crystal  symmetry  case  theory  atomic volume [A^3/atom]  observed
Nb3Rh  #225  -  HISS  16.4  Nb3Rh (Pm-3n): volume = 16.73 Å³/atom (diffraction)
Ti3Au  #139  -  DFT (r2SCAN)  16.7  Ti3Au (Pm-3m): volume = 17.83 Å³/atom (diffraction)
ordered In0.5Ga0.5Se  #8  -  r2SCAN+rVV10  25.4  -
ordered LaP0.8As0.2  #71  -  MS0  28.2  -
RbPbIrH6  #216  -  DFT (LDA)  12.7  -
BaCa2Zn2  Cmmm  -  SOGGA  31.7  -
Rb2AcYTe2S2  #10  -  r2SCAN+SOC  36.1  -
ZrMo2O8  #31  biaxially strained by -1.6% in the (001) plane  DFT-PBEsol  17.7  unstrained ZrMo2O8 (Pmn21): volume = 17.87 Å³/atom (diffraction)
AgZnGaSe3  #8  -  DFT (r2SCAN)  24.2  -
ordered Si0.4375Ge0.5625  #156  +1.6% strain applied along the [0001] axis  hybrid DFT (HSE06)  21.8  -
CrNiP  #189  -  rVV10  11.9  -
2H-TaS2  -  +3% strain applied along the [11-20] axis  r2SCAN+D3(BJ)  19.6  unstrained TaS2 (P63/mmc): volume = 19.18 Å³/atom (diffraction)